GaLiMg₂S₄ (space group I-42m)
functional: HSE06
theoretical band gap: 4.37 eV

Al₂InN₃Ti₆ (space group C2/m)
functional: SevenNet-0 (machine-learned potential)
bulk modulus: 145 GPa

InSbS3 (space group Cmc21), -1.2% uniaxial strain along [010]
functional: HSE06+D3(BJ)
theoretical smallest direct gap: 1.735 eV
energy relative to the unstrained cell: 0.526 meV/atom
uniaxial stress, positive in tension: -0.661 GPa

CoFeInTi (space group F-43m)
functional: PBEsol
bulk modulus: 190 GPa

Hf₂N₄VZr (space group P4mm)
functional: PET-OMat-S (machine-learned potential)
remark: not the ground state
bulk modulus: 241 GPa

DyPdBi (space group F-43m)
functional: PET-OMat-S (machine-learned potential)
remark: not the ground state; without LO-TO splitting
top optical phonon: 134 cm-1

KRb₂Sc₃Te₆ (space group Cm)
functional: PET-OMat-S (machine-learned potential)
energy of formation: -1.24 eV/atom

TeZr₂ (space group P-3m1)
functional: SCAN
remark: doubtful: it includes the strain energy of another functional's geometry
energy of formation: -0.51 eV/atom

La₂O₆TiZn (space group R-3)
functional: PBEsol
remark: without LO-TO splitting
top optical phonon: 711 cm-1

Al₂SeTe₃Zn (space group P1), -2.25% uniaxial strain along [001], other dimensions held
functional: r2SCAN+SOC
theoretical smallest direct gap: 1.984 eV

CdCu₂Hg₂Te₅ (space group R3m)
functional: r²SCAN
lowest optical phonon at the zone centre (negative if imaginary): 15.25 cm⁻¹

CuAu-ordered GaAlAs2 (space group P-4m2), -0.75% biaxial strain in the (100) plane
functional: r²SCAN
volume: 22.6 Å³/atom

CaCuO₂ (space group P4/mmm), +1% uniaxial strain along [100]
functional: rev-vdW-DF2
density of states within about 0.2 eV of the Fermi level: 0.182 states/eV per atom
mean Fermi velocity: 6.597 10⁵ m/s
energy relative to the unstrained cell: 0.828 meV/atom
uniaxial stress, positive in tension: 2.191 GPa

AsCu₃S₄ (space group Pmn2₁), +1% biaxial strain in the (100) plane
functional: MACE-MPA-0 (machine-learned potential)
energy relative to the unstrained cell: 1.292 meV/atom
mean in-plane stress, positive in tension: 1.111 GPa

PtV₆Zn (space group Pm-3)
functional: MACE-MPA-0 (machine-learned potential)
remark: without LO-TO splitting
top optical phonon: 194 cm-1

Ga₃In₃N₈Sc₂ (space group P3m1)
functional: PBEsol
remark: doubtful
mean electronic relative permittivity: 7.460
long-wavelength refractive index (mean over directions): 2.731

Al₂O₄Sr (space group C2), +0.75% biaxial strain in the (010) plane
functional: r²SCAN
volume: 13.9 Å³/atom
lab value: unstrained Al2O4Sr (P21): volume = 13.71 Å³/atom (diffraction)

C₂H₃AgClN (space group P2₁/m), at 3 GPa
functional: r²SCAN
theoretical band gap: 3.25 eV

Hf₂In₅Li₄Zn (space group I4/mmm)
functional: optB86b-vdW
remark: doubtful: it includes the strain energy of another functional's geometry
energy of formation: -0.23 eV/atom

CdO₄SnZn (space group Imma)
functional: r²SCAN
energy of formation: -1.57 eV/atom

Au₄PdY (space group F-43m)
functional: PBEsol
remark: without LO-TO splitting
top optical phonon: 247 cm-1

CCl₆Ga₄O (space group R3m)
functional: r2SCAN+D3(BJ)-ATM
mean electron mass: 1.23 m_e

Ta3In (space group Pm-3n)
functional: SCAN+rVV10
energy of formation: 0.06 eV/atom

C₂CrMoVW (space group P4mm), on the lattice of NbMoVCrC2
functional: HSEsol
density of states within about 0.2 eV of the Fermi level: 0.378 states/eV per atom

ScAg2Ga2 (space group I4/mmm)
functional: HSE06
volume: 18.7 Å³/atom

Mg₃Y (space group Pm-3m)
functional: HSE06
density of states within about 0.2 eV of the Fermi level: 0.677 states/eV per atom
mean Fermi velocity: 5.866 10⁵ m/s

GaHf₂Mn₃ (space group R-3m)
functional: PET-OMat-S (machine-learned potential)
energy of formation: -0.34 eV/atom

HfZrIn (space group I4mm)
functional: HISS
volume: 22.4 Å³/atom

AsBe₂Na₂P (space group P-6m2)
functional: PET-OMat-S (machine-learned potential)
bulk modulus: 48 GPa

Ga2Se3 (space group Pnma), on the lattice of Sb2Se3
functional: rVV10
theoretical smallest direct gap: 0.339 eV
lab value: unstrained Ga2Se3 (α, sphalerite, F-43m): smallest direct gap = 2.1 eV

Mn4Pt3Ni (space group P4/mmm)
functional: LDA (VWN)
net moment: 2.17 μB/atom

BaMoO₈SrW (space group I-4)
functional: MGGAC
remark: doubtful
mean electron mass: 2.73 m_e